Computed values

MACE-MPA-0 (machine-learned potential) run on W3VSi8 [Cmmm] finished: energy of formation = -0.4 eV/atom
PBEsol run on Ta8Pt [I4/mmm] finished: volume = 17 Å³/atom
r²SCAN run on Ni₃Co₃Ru [No. 160], (0001) in-plane biaxial strain of +2.25% finished: spin polarisation near the Fermi level = -56.50 %, largest spin moment on one atom = 2.035 μB, energy relative to the unstrained cell = 14.67 meV/atom, mean in-plane stress, positive in tension = 8.927 GPa
rev-vdW-DF2 run on orthorhombic HgO (remark: doubtful) finished: lattice constant b = 5.519 Å, lattice constant c = 3.591 Å, mean distance to the nearest neighbour = 2.073 Å; vs measured: a = 6.613, b = 5.521, c = 3.522 Å (diffraction, on the paper's own axes)